Computed values

We ran r2SCAN meta-GGA on Er2TiIr2Si3 [Cmcm] and found that its volume is 17 Å³/atom.
When UNi2H6 [P6/mmm] (no spin) is calculated with r2SCAN meta-GGA, the volume is 7 Å³/atom.
We ran r²SCAN+rVV10 on KSi2O4I [P2_1/m] and found that its volume is 21 Å³/atom.
When WEu2O2N2 [I4/mmm] is calculated with r²SCAN+rVV10, the volume is 14 Å³/atom.
When K2FeS2F [P-3m1] is calculated with r2SCAN meta-GGA, the volume is 20 Å³/atom.
We ran r2SCAN meta-GGA on Fe5LiS8 [P-42m] and found that its volume is 21 Å³/atom.
We ran r2SCAN meta-GGA on Rb3Cr(O2)4 [I-42m] and found that its volume is 16 Å³/atom.
We ran HSE06 hybrid DFT on α′-CaB2H8 and found that its volume is 10 Å³/atom.
We ran r2SCAN meta-GGA on Eu2SrCl6 [I4/mmm] and found that its volume is 28 Å³/atom.
When Ga3MnLa [I-4m2] is calculated with r2SCAN meta-GGA, the volume is 20 Å³/atom.
When YBS3 [R-3c] is calculated with r2SCAN meta-GGA, the volume is 22 Å³/atom.
When BeTiB [P6_3/mmc] is calculated with r2SCAN meta-GGA, the volume is 10 Å³/atom.
When Be14Ni3Sc2 [R-3m] is calculated with r2SCAN meta-GGA, the volume is 10 Å³/atom.
We ran r2SCAN meta-GGA on Fe3LaGe [Cm] and found that its volume is 18 Å³/atom.
We ran r2SCAN meta-GGA on Al4Fe8Th [I4/mmm] and found that its volume is 14 Å³/atom.
We ran r2SCAN meta-GGA on Mn4CsAsS3 [Amm2] and found that its volume is 28 Å³/atom.
When CaSO4 [Fmm2] is calculated with r2SCAN meta-GGA, the volume is 13 Å³/atom. Measurements on CaSO4 (Cmcm) find a volume of 12.76 Å³/atom (diffraction).
When Li5Cr2H13 [P1] is calculated with r2SCAN meta-GGA, the volume is 9 Å³/atom.
We ran HSEsol on CdNaKTe2 [P3m1] and found that its volume is 33 Å³/atom.
When GaTaF6 [Fm-3m] is calculated with PBE0, the volume is 24 Å³/atom.
We ran HSEsol on CdLi2GeS4 [Pmn2_1] and found that its volume is 21 Å³/atom. When CdLi2GeS4 (Pmn21) is measured, the volume is 21.10 Å³/atom (296 K, diffraction).
We ran r2SCAN meta-GGA on ReMnSr2O6 [I4/mmm] and found that its volume is 12 Å³/atom.
We ran r²SCAN+U on MnSr2GeO6 [Fm-3m] and found that its volume is 11 Å³/atom.
We ran r²SCAN+rVV10 on FeLaI5Br [P1] and found that its volume is 39 Å³/atom.